Simulation summary

Q: What does HSEsol give for a 2D sheet of BN (uniaxial strain ε_xx = +1.2%, x ∥ shortest lattice vector)?
A: The ionization energy is 6.70 eV.

Q: What does TPSS give for ordered Mg0.2Cd0.4Zn0.4Se (space group C2/m, #12) (remark: doubtful)?
A: The density of states within about 0.2 eV of the Fermi level is 0.067 states/eV per atom.

Task: estimate the PBE result for N6Nb5Ta (space group P-6m2, #187) (biaxial ε_∥ = -1.2%, (0001) plane).
Answer: strain normal to the (0001) plane 0.640 %

Task: estimate the PBE+D3(BJ) result for ordered Hf0.2Ti0.8Se2 (space group P-3m1, #164) (biaxial ε_∥ = -0.8%, (0001) plane).
Answer: lattice constant a 3.506 Å, lattice constant c 29.48 Å, density 6.135 g/cm³, mean distance to the nearest neighbour 2.563 Å, shortest distance from Ti to its first shell of neighbours 2.545 Å and longest distance from Ti to its first shell of neighbours 2.547 Å

Task: estimate the rigid-ion Morse (force field) result for Mg2SiO4 (space group P-3m1) (-3% biaxial strain in the (10-10) plane).
Answer: lowest optical phonon at the zone centre (negative if imaginary) 111.6 cm⁻¹

Task: estimate the PBE+D3(BJ) result for ordered InP0.5As0.5 (space group P-4m2, #115) (uniaxially strained by +2% along [100]).
Answer: energy relative to the unstrained cell 2.491 meV/atom and uniaxial stress, positive in tension 1.453 GPa

Q: What does PBEsol give for NiPtSi2 (space group Pmn21, #31) (uniaxially strained by -0.5% along [010])?
A: The lattice constant a is 3.485 Å, the lattice constant b is 5.333 Å, the lattice constant c is 5.780 Å, the density is 9.582 g/cm³, the mean distance to the nearest neighbour is 2.345 Å and the shortest distance from Pt to its first shell of neighbours is 2.341 Å.

Q: What does PBE give for ordered Sn0.125Si0.875 (space group P-43m, #215) (biaxial ε_∥ = +0.5%, (001) plane)?
A: The density is 2.938 g/cm³, the mean distance to the nearest neighbour is 2.420 Å, the shortest distance from Sn to its first shell of neighbours is 2.551 Å, the longest distance from Sn to its first shell of neighbours is 2.551 Å and the strain normal to the (001) plane is -0.385 %.

Task: estimate the HSE06@PBE result for ordered W0.75Mo0.25S2 (space group P-6m2, #187) (biaxial ε_∥ = +4.5%, (0001) plane).
Answer: calculated band gap 0.70 eV
Experimentally, W0.75Mo0.25S2 (alloy, P63/mmc) has an optical gap of 1.9 eV (1 layer, reflectance contrast at room temperature).

Q: What does PET-OMAD-S+D3(BJ) (machine-learned potential) give for Cs2AgSbCl6 double perovskite (space group Fm-3m) (+1% biaxial strain in the (110) plane)?
A: The volume is 28.7 Å³/atom.
In the lab, unstrained Cs2AgSbCl6 (Fm-3m) shows a volume of 30.32 Å³/atom (213 K, diffraction).

Task: estimate the LDA result for ordered MnHf0.5Ti0.5O3 (space group R3, #146) (remark: doubtful).
Answer: mean electron mass 1.37 m_e

Q: What does PBEsol give for WN (space group P63/mmc)?
A: The volume is 10.0 Å³/atom.
As measured, WN (P-6m2) has a volume of 10.23 Å³/atom (diffraction).

Task: estimate the PET-OMat-S (machine-learned potential) result for ordered Sc0.5Ga0.5N (space group P3m1, #156).
Answer: lowest optical phonon at the zone centre (negative if imaginary) 140.5 cm⁻¹

Q: What does HSE06 give for ordered KTa0.5Nb0.5O3 (space group R3m, #160)?
A: The calculated smallest direct gap is 3.538 eV.

Q: What does PBE give for NaS (space group Pm-3m, #221)?
A: The calculated band gap is 0.00 eV.

Task: estimate the PBE result for PtSi4Ta2W (space group Pm, #6) (uniaxially strained by -1.5% along [010]).
Answer: density of states within about 0.2 eV of the Fermi level 0.573 states/eV per atom, energy relative to the unstrained cell 0.625 meV/atom and uniaxial stress, positive in tension -1.035 GPa